| Formula | Space group | experimental value | Functional | Atomic volume [A^3/atom] |
|---|---|---|---|---|
| trigonal KLi$_{2}$LaSb$_{2}$ | P$\bar{3}$m1, no. 164 | - | r2SCAN+rVV10 | 28.7 |
| orthorhombic BaNi$_{2}$Ga$_{5}$ | Immm, no. 71 | - | r2SCAN | 18.2 |
| hexagonal Zr$_{2}$Mn$_{12}$P$_{7}$ | P$\bar{6}$, no. 174 | - | r2SCAN | 13.1 |
| NdIr3B2 | P6/mmm | - | r2SCAN | 13.7 |
| triclinic C$_{20}$H$_{19}$ClN$_{2}$O | P1, no. 1 | volume = 10.03 Å³/atom (296 K, diffraction) | r2SCAN+rVV10 | 9.3 |
| monoclinic Li$_{3}$BO$_{3}$ | P2$_{1}$/c, no. 14 | volume = 8.74 Å³/atom (diffraction) | r2SCAN | 8.6 |
| tetragonal Y$_{5}$Cu$_{2}$Ga | I4/mcm, no. 140 | - | r2SCAN | 24.4 |
| monoclinic FeIr | Cm, no. 8 | - | r2SCAN | 13.3 |
| CaZr4N5 | Immm | - | r2SCAN | 12.4 |
| tetragonal Y$_{4}$Cu$_{3}$O$_{4}$S$_{4}$ | I$\bar{4}$2m, no. 121 | - | r2SCAN | 15.9 |
| Y2W2O9 | Pbcn | - | r2SCAN | 13.0 |
| cubic Tb$_{5}$Mg$_{24}$ | I$\bar{4}$3m, no. 217 | - | r2SCAN | 24.6 |
| monoclinic Hf$_{2}$Zr$_{4}$In$_{3}$N$_{3}$ | C2/c, no. 15 | - | r2SCAN | 17.2 |
| SrLaNiO4 | Cmcm | - | r2SCAN+U | 13.0 |
| La8C8Cl5 | P21/c | - | r2SCAN | 21.4 |
| orthorhombic VRh | Cmmm, no. 65 | VRh (P4/mmm): volume = 13.58 Å³/atom (diffraction) | r2SCAN | 13.4 |